Calculated properties

Rb₂V₂OS₂ in I4/mmm, #139 | r2SCAN+rVV10 | site magnetic moment (max.) 1.98 μB | saturation magnetization 0.00 T | energy of the lowest non-ferromagnetic order relative to the ferromagnetic state -317 meV per magnetic atom
UNI in P4/nmm, #129 | DFT-PBE | site magnetic moment (max.) 1.57 μB | saturation magnetization 0.29 T | absolute spin polarisation at the Fermi level 100 % | energy of the lowest non-ferromagnetic order relative to the ferromagnetic state 1 meV per magnetic atom
Cd(OH)₂ (cadmium(II) hydroxide) in Cmc2₁, #36 | hybrid DFT (HSE06) | calculated direct gap Eg^dir 3.21 eV
C₂N₂Se₃ in Pnma, #62 | r2SCAN+D4 | average volume per atom 21 Å³/atom; vs observed: volume = 21.32 Å³/atom (125 K, diffraction)